Within PBEsol, CuLi7 in Cmmm, #65 (remark: without LO-TO splitting) is found to have an ω_max(Γ) of 357 cm^-1.

Co2Ag3 in R-3m was studied in r²SCAN, where its E_form equals 0.4 eV/atom.

Within MN12-SX, fcc Ir in Fm-3m is found to have a DOS within ~0.2 eV of EF of 0.626 states/eV per atom and a mean Fermi velocity ⟨vF⟩ of 10.75 10⁵ m/s.

Within PBEsol, ordered Si0.5Ge0.25Sn0.25 in Pmm2, #25 ((001) in-plane biaxial strain of +1.5%) is found to have a frequency of the lowest Γ-point optical mode (negative values denote imaginary frequencies) of 75.01 cm^-1.

C4H11NO2Te in Pmn2_1, #31 was studied in rVV10, where its hole eff. mass (directional harmonic avg.) equals 1.397 mₑ.

Within PBEsol, Ge2N8SiSn3 in R3m, #160 (uniaxial strain ε = +1% along [1-100]) is found to have a calculated band gap of 0.6 eV.

Au2V in Immm, #71 was studied in HISS (remark: not the ground state), where its DOS within ~0.2 eV of EF equals 0.313 states/eV per atom, its degree of spin polarisation around EF equals -17.89 % and its largest on-site spin moment equals 2.572 μ_B.

Within HSE06, NiCo4Ge2 in R-3m (+1.5% biaxial strain in the (0001) plane) is found to have a magnetization M of 0.9 μB/atom.

Within PBEsol+SOC, VCu3 in P63/mmc (remark: not the ground state) is found to have a magnetization M of 0.4 μB/atom.

Within PBEsol+D3(BJ), SeTe2Zn3 in Cc, #9 (remark: doubtful: it includes the strain energy of another functional's geometry) is found to have an E_form of -0.4 eV/atom.

Ba3O5Sn in P-43m, #215 (lattice parameters set to Ba3GeO5 values) was studied in MACE-MPA-0 (machine-learned potential), where its bulk modulus K equals 88 GPa.

CdCu3Pd in C2/c, #15 was studied in MACE-MPA-0 (machine-learned potential), where its bulk modulus K equals 120 GPa.

Mo2S2Se4Ti in P3m1, #156 (at 0.5 GPa) was studied in rVV10, where its bulk modulus K equals 50 GPa.

Within rev-vdW-DF2, Cl4GaHg in P-1, #2 is found to have a cell parameter a of 6.363 Å, a b of 6.432 Å, a c lattice constant of 9.311 Å, a crystal density of 4.225 g cm⁻³ and an average nearest-neighbour interatomic distance of 2.260 Å.

Within PBEsol, Ca2Ta2O7 in Fd-3m (-2% biaxial strain in the (001) plane) is found to have a volume of 13 Å³ per atom. When unstrained Ca2Ta2O7 (Fd-3m) is measured, the volume is 12.67 Å³/atom (diffraction).

Within PBEsol, HfO6Pd2 in P-31m, #162 (remark: without LO-TO splitting) is found to have an ω_max(Γ) of 731 cm^-1.

Within r2SCAN+D3(BJ), Se in R-3m is found to have a cell parameter a of 3.401 Å, a c lattice constant of 15.61 Å, a crystal density of 5.032 g cm⁻³, an average nearest-neighbour interatomic distance of 2.155 Å, a d_min(Se–first shell) of 2.155 Å and a largest Se–ligand distance in the first coordination shell of 2.155 Å. In the lab, Se (metallic, P3121) shows a density of 4.79 g/cm³ (298 K).

Within MACE-MPA-0 (machine-learned potential), Ga2SeSi in Fdd2, #43 is found to have a volume of 24 Å³ per atom.

Within rev-vdW-DF2, SeO2 in P42/mbc (at 1.5 GPa) is found to have a strong-absorption onset (α = 10 μm⁻¹) of 3.738 eV, an optical reflectance for 589 nm light of 16.93 %, an index of refraction at 589 nm of 2.398, an extinction coefficient k at 589 nm of 0.000, an index of refraction at 193 nm of 1.630 and an extinction coefficient k at 193 nm of 1.536. In the lab, SeO2 (P42/mbc) at ambient pressure shows a refractive index of 1.76 (at 589 nm).

Al3Cu2HfNiSc2 in Amm2, #38 ((001) in-plane biaxial strain of +3.6%) was studied in PBEsol, where its volume equals 17 Å³ per atom.

MoTe6V2 in C2/m, #12 was studied in r²SCAN (remark: doubtful), where its DOS within ~0.2 eV of EF equals 0.348 states/eV per atom.

Within LDA, CuNi3S4 in P-43m, #215 is found to have an E_form of -0.4 eV/atom.

Within EAM (force field), Co3Ni4W in I4/mmm, #139 is found to have a VRH shear modulus G of 47.98 GPa, a Hill Young's modulus EH of 132.9 GPa, an elastic tensor component C11 of 204.8 GPa, an elastic tensor component C12 of 194.8 GPa, an elastic tensor component C13 of 179.6 GPa and an elastic tensor component C33 of 211.1 GPa.

Ni7Al2 in P-3m1 was studied in EAM (force field), where its bulk modulus K equals 116 GPa.

Pd3Si in Pm-3m, #221 was studied in r²SCAN, where its volume equals 14 Å³ per atom.

V2GaC in P63/mmc (+1% uniaxial strain along [1-100], other dimensions held) was studied in HSE06, where its calculated band gap equals 0.0 eV.

C20H17ClN2O4 in P1 was studied in HSE06+D3(BJ), where its calculated band gap equals 4.1 eV.

Cu2Sn2Y in P4/nmm, #129 ((001) in-plane biaxial strain of +1%) was studied in rMS-RPBEl (remark: doubtful), where its DOS within ~0.2 eV of EF equals 0.307 states/eV per atom.

Within optPBE-vdW, AgNiSn2 in P2_1/m, #11 is found to have a DOS within ~0.2 eV of EF of 0.377 states/eV per atom.

Within PBEsol, Ba2CuO3 in Immm, #71 ((001) in-plane biaxial strain of -0.8%) is found to have a DOS within ~0.2 eV of EF of 0.118 states/eV per atom, a strain-induced change in total energy of 1.248 meV atom⁻¹ and a mean biaxial stress (tension positive) of -1.319 GPa.

AsB2In2N3 in Imm2, #44 was studied in HSEsol, where its calculated minimum direct band gap equals 0.678 eV.

Hf2S4Se2Ti in P-3m1, #164 (lattice parameters set to Hf2SnS4Se2 values) was studied in r2SCAN+D3(BJ), where its average nearest-neighbour interatomic distance equals 2.562 Å and its average of the 6 shortest interatomic distances from the Ti site equals 2.584 Å.